First-principles data

1. ScPt2Zn in I4/mmm, -1.5% uniaxial strain along [100]: DFT-PBEsol lowest zone-centre optic mode frequency (negative when imaginary) 103.8 cm^-1
2. AlNiMnW in F-43m, No. 216, +4.5% shear deformation between [001] and [110]: DFT-PBEsol mean density of states in a window of roughly ±0.2 eV centred on E_F 1.163 states/eV per atom, mean carrier speed at the Fermi energy 2.490 10⁵ m/s, E_strained − E_unstrained 9.492 meV atom⁻¹, σ_shear 5.407 GPa
3. Sr4O2SBr2 in C2/m, No. 12: DFT-PBEsol formation enthalpy -2.5 eV per atom
4. Cu2InGaTe4 in I-42m, +1.5% biaxial strain in the (001) plane: r²SCAN0 calculated electronic band gap 1.4 eV; vs measured: Cu2InGaTe4 (alloy, I-42d): band gap 1.27 eV (film, optical absorption)
5. BiMgRb in P4/nmm, No. 129: DFT-PBEsol compression modulus 20 GPa
6. Ca4TeSeF4 in Cmmm, No. 65, +2% isotropic strain within the (001) plane: PET-OMAD-S (machine-learned potential) V/N 18 Å3/atom
7. VPd2Au in Fmmm: DFT-HSE06 mean density of states in a window of roughly ±0.4 eV centred on E_F 0.255 states/eV per atom, highest Γ-point phonon frequency of the simulation cell 204.2 cm^-1, largest atomic spin magnetic moment 2.215 Bohr magnetons
8. InLa2MgN in P4/mmm, No. 123: SevenNet-l3i5 (machine-learned potential) V/N 24 Å3/atom